## K2HgO2 (I4/mmm, no. 139)
r2SCAN results
average volume per atom: 21.2 Å^3/atom
experiment: volume 21.42 Å³/atom (diffraction)

## Hf2Zr2B2Cl3 (R3m, no. 160)
optB86b-vdW results
ρ: 6.90 g/cm3
total DOS at the Fermi energy: 0.39 per eV per atom

## Ba2CuAsF2 (P63/mmc, no. 194)
HSE06 results
calculated minimum direct band gap: 1.58 eV

## MnThSe3 (Cmcm)
HSE06 results
calculated VBM–CBM gap: 1.38 eV

## SmBiB2O6 (P-1, no. 2)
r2SCAN results
remark: without LO-TO splitting
highest optical phonon frequency at Γ: 1162 cm⁻¹

## Li2IrPd (R-3m, no. 166)
PBEsol results
electron-phonon resistivity at 300 K: 7.4 micro-ohm cm

## BiIBr2 (C2/m)
r²SCAN+D4 results
average volume per atom: 38.7 Å^3/atom

## Ti2TcH2 (I4/mmm)
r2SCAN results
electrical resistivity of a square nanowire 8 nm wide at room temperature (r2SCAN): 26.3 micro-ohm cm

## Cs2WO4 (Fd-3m, no. 227)
r2SCAN results
ρ: 5.38 g/cm3
crystal binding energy relative to isolated atoms: 5.25 eV/atom

## TaSeS (P63mc, no. 186)
r2SCAN results
optical transmission window width above the lowest-energy plasmon: 0.63 eV
width of the hyperbolic energy window: 0.35 eV
CIELAB yellow-blue coordinate b*: -3
lowest principal plasma energy: 0.80 eV
T_vis (daylight, 200 nm thick film): 2 %
−ε′/ε″ (633 nm): 0.00

## LiMgCd2 (I4/mmm), wavelength: 220, thickness: 10
r2SCAN results
lowest principal plasma energy: 7.58 eV
lowest plasmon excitation energy: 8.84 eV
L*: 95
width of the hyperbolic energy window: 0.00 eV

## CaLaH5 (R3m, no. 160)
PBEsol results
average volume per atom: 11.7 Å^3/atom

## Mg3Ga (Pm-3m, no. 221)
PBE results
ρ: 2.86 g/cm3
formation energy ΔEcp relative to the most competing phases: 30 meV atom⁻¹
crystal binding energy relative to isolated atoms: 1.86 eV/atom
total DOS at the Fermi energy: 0.40 per eV per atom

## Cs2TeSe2 (Cmc21, no. 36)
r²SCAN+rVV10 results
low-frequency dielectric constant: 8.8

## Ti5Tc2Zn (P4/mmm, no. 123), wavelength: 633, thickness: 10
r2SCAN results
lowest principal plasma energy: 2.07 eV
R(633 nm): 50 %
−ε′/ε″ (633 nm): 0.00
L*: 77
a*: -1
CIELAB yellow-blue coordinate b*: -2

## Ti2InC (P63/mmc)
PBEsol results
ρ: 6.30 g/cm3
total DOS at the Fermi energy: 0.29 per eV per atom
experiment: density 6.19 g/cm³ (X-ray diffraction)

## α-HfNI
derived from a calculation of effective masses (r²SCAN on HSE06+D3's structure, without spin-orbit coupling) results
average in-plane electron effective mass (r2SCAN): 0.30 m_e

## LiSb2O3I (P321, no. 150)
r²SCAN+rVV10 results
ρ: 4.75 g/cm3
formation energy ΔEcp relative to the most competing phases: -25 meV atom⁻¹
crystal binding energy relative to isolated atoms: 3.93 eV/atom

## Cu2ZrSeS2 (Pmma, no. 51)
HSE06 results
net spin moment: 0.00 Bohr magnetons per atom

## Lu2Ni2Zn15 (R-3m)
r2SCAN results
ρ: 8.60 g/cm3
formation energy ΔEcp relative to the most competing phases: 38 meV atom⁻¹
crystal binding energy relative to isolated atoms: 2.34 eV/atom
total DOS at the Fermi energy: 0.42 per eV per atom

## CrB-type MnB
PBEsol results
minimum eigenvalue of the electron-phonon resistivity tensor ρe-ph at room temperature: 16.98 micro-ohm cm
average transport spin polarization P (phonon scattering only): -2 %
unsigned mean current spin polarisation with phonon scattering alone: 2 %
maximum current spin polarization in any direction (electron–phonon scattering only): 41 %

## TaPdTe5 (Cmcm, no. 63)
r²SCAN+rVV10, from the Fermi surface results
direction-averaged plasma frequency: 3.40 eV

## ordered TlI0.5Cl0.5 (Fm-3m, no. 225)
r²SCAN+rVV10 results
remark: without LO-TO splitting
highest optical phonon frequency at Γ: 100 cm⁻¹

## SrTa4O11 (P6322, no. 182)
r²SCAN+rVV10 results
calculated VBM–CBM gap: 4.08 eV